Compound, Symmetry, System, Method, Remark, Result, expt.
Cd4S3Se, P-4m2, "Cl_S (site 1 of 2), 1 out of 12", SOGGA, -, calculated maximum gap around the Fermi energy 0.744 eV; calculated highest occupied to lowest unoccupied eigenvalue gap 0.000 eV, -
Cd2MgO7Zn4, Cm, -, DSH, -, calculated maximum gap around the Fermi energy 3.092 eV; calculated highest occupied to lowest unoccupied eigenvalue gap 3.092 eV, -
MnS2, -, "neutral Mn vacancy in a sheet, 36-atom cell", HISS, doubtful, calculated maximum gap around the Fermi energy 0.331 eV, -
zinc monosulfide (ZnS), Cm, "Si_Zn (site 2 of 5), 1 out of 15", DFT-HSE06, -, calculated maximum gap around the Fermi energy 1.860 eV; calculated highest occupied to lowest unoccupied eigenvalue gap 1.860 eV, "undoped ZnS (β, zincblende, F-43m): band gap 3.84 eV"
Cu2HgO4, I4_1/amd, "neutral V_Hg, supercell size: 28 atoms", DFT-HSE06, doubtful, calculated maximum gap around the Fermi energy 0.753 eV, -
B-Nb2O5, C2/c, "Ca substituting for Nb, 1 in 8", DFT-HSE06, doubtful: the cell isn't fully relaxed, calculated maximum gap around the Fermi energy 2.162 eV; calculated highest occupied to lowest unoccupied eigenvalue gap 2.162 eV; total spin magnetic moment of the cell 1 μB; maximum spin magnetic moment on a single atom 1.062 μB, undoped Nb2O5 (amorphous): band gap 3.4 eV
CaSSeSr, R3m, "neutral V_Se, supercell size: 28 atoms", rev-vdW-DF2, -, calculated maximum gap around the Fermi energy 1.805 eV; calculated highest occupied to lowest unoccupied eigenvalue gap 0.139 eV, -
Ba4SrTe5, R-3m, -, N12-SX, -, calculated maximum gap around the Fermi energy 2.369 eV; calculated highest occupied to lowest unoccupied eigenvalue gap 2.369 eV, -
Al2SeSi, I-42d, "Ge_Si, 1 out of 8", DSH, -, calculated maximum gap around the Fermi energy 1.948 eV; calculated highest occupied to lowest unoccupied eigenvalue gap 1.948 eV, -
CaTeO4, Pbcn, "Cu substituting for Ca, 1 in 8", DD-PBE0, doubtful, calculated maximum gap around the Fermi energy 5.064 eV, -
germanium(II) iodide (GeI2), P6_3mc, "Au_Ge, 1 out of 8", DFT-HSE06, -, calculated maximum gap around the Fermi energy 1.622 eV; calculated highest occupied to lowest unoccupied eigenvalue gap 0.720 eV; total spin magnetic moment of the cell 1 μB; maximum spin magnetic moment on a single atom 0.286 μB, undoped GeI2 (P-3m1): band gap 2.59 eV (optical measurement)
beta-zinc molybdenum oxide, -, "Pd_Zn, 1 out of 4", DFT-r2SCAN, -, calculated maximum gap around the Fermi energy 0.798 eV; calculated highest occupied to lowest unoccupied eigenvalue gap 0.798 eV, "undoped ZnMoO4 (wolframite, P2/c): band gap 3.22 eV"